Computed values

| Compound | Space group | Functional | Theoretical bandgap [eV] | measured |
|---|---|---|---|---|
| Al2V3Mo7O18 | P1 | DFT-r2SCAN | 0.00 | - |
| WSe2 | P-6m2 | an optimally tuned hybrid with spin-orbit coupling | 1.42 | WSe2 (P-6m2): optical gap = 1.66 eV (film, 1 layer, 300 K, micro-photoluminescence) |
| Cs2Cu3ZrF12 | P21/m | DFT-r2SCAN | 0.89 | - |
| CsAlSn2Te6 | P1 | HSEsol | 1.66 | - |
| NaCu(CN)2 | P3m1 | DFT-HSE06 | 3.17 | - |
| Fr2RbHgF5 | Pmc21 | DFT-HSE06 | 3.61 | - |
| NaRu3IrO8 | Cm | DFT-r2SCAN | 0.00 | - |
| GeC4F2 | P21 | r²SCAN+rVV10 | 0.00 | - |